Simulation summary

With DFT (LDA), we obtain for disodium peroxide (NaO) [P6<sub>3</sub>/mmc] a cell volume per atom of 12 A^3/atom. Experiment gives NaO (P-62m) a volume of 12.48 Å³/atom (diffraction).

Calculations on WAu3 [P4/nmm] with hybrid DFT (HSE06) yield a theoretical E<sub>g</sub> of 0.0 eV.